Computed values

- W₂MoSi₆(100) surface (space group No. 12), 15.6 Å film: DFT-LDA electronic DOS in a window of about ±0.2 eV centered on the Fermi energy 0.332 states/eV per atom
- ordered Sc₀.₅In₀.₅N (space group No. 123): DFT (PBEsol) formation energy -0.90 eV atom⁻¹
- SiSeS (space group No. 46): PBE+D3(BJ) V/N 25.6 Å^3/atom
- tetragonal scheelite BiVO₄(001) surface, 11.6 Å film: r2SCAN meta-GGA E_surf 0.46 J m-2
- ordered Si₀.₅Ge₀.₅ (space group No. 45): rSCAN (remark: doubtful) electronic DOS in a window of about ±0.2 eV centered on the Fermi energy 0.090 states/eV per atom
- ordered KBr₀.₅I₀.₅(110) surface (space group No. 123), 14.8 Å film: PBE+rVV10L (remark: doubtful: it includes the strain energy of another functional's geometry) E_surf 0.20 J m-2
- Zn6Te3S2Se (space group P-4m2): PET-OMAD-S (machine-learned potential) Voigt–Reuss–Hill shear modulus 26.99 GPa, E_VRH 70.09 GPa, C11 105.1 GPa, C12 24.50 GPa, C13 45.43 GPa, C33 80.84 GPa
- PdSn₄ (space group No. 68): DFT (PBE) (remark: doubtful: it includes the strain energy of another functional's geometry) formation energy -0.21 eV atom⁻¹; vs measured: formation enthalpy = -135 kJ/mol
- WS2 (space group P63/mmc), neutral W vacancy, 24-atom cell, W-rich: MACE-MPA-0+D3(BJ) (machine-learned potential) defect formation energy 4.76 eV
- HCdOCl(112̄0) surface (space group No. 186), 9.1 Å film: HSE06@PBE conduction band minimum below the vacuum level 3.75 eV
- stishovite (SiO₂) (space group No. 136), (110) facet, 11.8 Å film: DFT-LDA conduction band minimum below the vacuum level 4.46 eV; vs measured: SiO2 (amorphous): electron affinity = 0.9 eV (300 K, approximate)
- tetragonal WSi2 (space group I4/mmm), (110) surface, 13.6 Å film: DFT-LDA electronic DOS in a window of about ±0.2 eV centered on the Fermi energy 0.430 states/eV per atom
- Td-TaIrTe₄, ultrathin sheet, 2 layers: PET-MAD-S 1.6+D3(BJ) (machine-learned potential) cleavage energy 0.45 J m-2
- ordered Hf₀.₅Zr₀.₅N(112̄0) surface (space group No. 187), 9.4 Å film: revPBE electronic DOS in a window of about ±0.2 eV centered on the Fermi energy 0.500 states/eV per atom
- HfMoSi(010) surface (space group No. 62), 3.5 Å film: DFT (PBE) vacuum work function 3.55 eV
- Bi₈O₈TeSe₃ (space group No. 12): r²SCAN+D4 (remark: doubtful) hole effective mass (harmonic mean over directions) 0.458 m_e